At the MACE-MPA-0 (machine-learned potential) level, ZnSnBi2 (Pmmn) (-1% uniaxial strain along [001]) shows an energy relative to the unstrained structure of 0.224 meV atom⁻¹ and a stress along the uniaxial loading direction (positive for tension) of -0.246 GPa.

At the DFT-r2SCAN level, BaNiPb2 (Cmcm) (-1% uniaxial strain along [100]) shows a N(E) within ~0.2 eV of EF of 0.649 states/eV per atom, an energy relative to the unstrained structure of 0.508 meV atom⁻¹ and a stress along the uniaxial loading direction (positive for tension) of -0.554 GPa.

At the PET-MAD-S 1.6 (machine-learned potential) level, Mg2RhAl3 (R-3m) (at 10 GPa) shows a volume per atom of 15 Å3/atom.

According to PBEsol+DMFT, Rh3PO7 (R3m) has a largest long-lived d-shell local moment in the paramagnetic state of 0.430 μB, a max. d-shell μ_inst of 1.438 μB and a QP mass enhancement of 1.688.

At the DFT-r2SCAN level, Co2Pd2Cu3 (Imm2) shows a net spin moment of 0.6 μB per atom.

At the DFT (LDA) level, Ba4Pd (Pm-3m) (remark: doubtful: it includes the strain energy of another functional's geometry) shows a formation energy from the elements of -0.2 eV atom⁻¹.

According to DFT-r2SCAN, Ni5CuIn9 (P31m) has a N(E) within ~0.4 eV of EF of 0.288 states/eV per atom.

At the r2SCAN+rVV10 level, CrB-type VB (Cmcm) shows a N(E) within ~0.2 eV of EF of 0.288 states/eV per atom and a ⟨vF⟩ of 4.154 10⁵ m/s.

According to DFT-r2SCAN, RbCaVI2Cl4 (C2) (spins alternating (110) planes) has a net spin moment of 0.0 μB per atom.

According to HISS, ZnAt2 (I-42d) has a Debye characteristic temperature from elastic data of 87.20 K.

According to DFT-HSE06, La4Zn2In (R-3m) has a computed bandgap of 0.0 eV.

At the PBEsol+DMFT level, Pd2NiIn (P4/mmm) (on the lattice of Pd2AuIn) shows a largest long-lived d-shell local moment in the paramagnetic state of 0.845 μB, a max. d-shell μ_inst of 1.054 μB and a QP mass enhancement of 8.474.

According to DFT (LDA), Sc2Pd3Ag (P4mm) has a volume per atom of 16 Å3/atom.

According to PET-OMat-S (machine-learned potential), Nb10Sn7 (P-31m) (remark: without LO-TO splitting) has a highest Γ-point phonon frequency of 247 1/cm.

At the DFT-r2SCAN level, Sr2BaBN3 (P4/mmm) shows a conduction-band effective mass of 0.33 mₑ.

According to DFT-HSE06, Rb2CdGeSe4 (I-4) has a volume per atom of 33 Å3/atom.

At the DFT-r2SCAN level, YFe2Sn2 (I4/mmm) (on the lattice of YPd2Sn2) shows an average nearest-neighbour interatomic distance of 2.786 Å and an average distance from the Fe site to its 4 nearest neighbors of 2.616 Å.

According to rev-vdW-DF2, Mn2CoS2O4 (Cm) (-1.6% uniaxial strain along [010]) has a net spin moment of 0.6 μB per atom.

According to MACE-MPA-0+D3(BJ) (machine-learned potential), C3H7NO2Te (P212121) (remark: doubtful: it relaxed to a cell whose proportions differ from the given one's by over 8%; without LO-TO splitting) has a highest Γ-point phonon frequency of 3172 1/cm.

At the TASK level, Ba2CaTe3 (P-3m1) shows a conduction-band effective mass of 0.39 mₑ.

At the HISS level, CoCuIn (I4mm) shows a volume per atom of 14 Å3/atom.

According to DFT-PBEsol, Ga3NAs2 (P3m1) (on the lattice of Ga3NP2) has a N(E) within ~0.4 eV of EF of 0.087 states/eV per atom.

According to PBEsol+U, CaUO4 (R-3m) has a volume per atom of 13 Å3/atom.

According to DFT-r2SCAN, SrN (C2/m) has a cell parameter a of 13.59 Å, a cell parameter along the b axis of 3.772 Å, a unit-cell parameter c of 6.740 Å, a density ρ of 3.921 g/cm³, an average nearest-neighbour interatomic distance of 2.235 Å and a lattice parameter β (conventional cell) of 94.81 °. As measured, it has a = 13.46, b = 3.81, c = 6.723 Å (diffraction, on the paper's own axes).